Computed values

r2SCAN gives CsBiGeS4 (No. 14) a lattice parameter a of 6.645 Å, a b lattice parameter of 6.979 Å, a length of lattice vector c of 19.314 Å and a ∠(a, c) of 111.66 degrees.
r²SCAN0 gives NaIn(TeO3)2 (No. 61) a lattice parameter a of 8.294 Å, a b lattice parameter of 13.546 Å and a length of lattice vector c of 10.577 Å. In experiments on it, a = 8.265, b = 13.568, c = 10.673 Å (298 K, diffraction, on the paper's own axes).
revPBE gives dhcp La (No. 194) a lattice parameter a of 3.813 Å and a length of lattice vector c of 12.244 Å. Measurements on it find a = 3.76 Å (hcp).
revPBE+D3 gives Rb2Cu2TiS4 (P42/mcm) a lattice parameter a of 5.504 Å and a length of lattice vector c of 13.102 Å. When Rb2Cu2TiS4 (P42/mcm) is measured, a = 5.605, c = 13.154 Å (153 K, X-ray diffraction).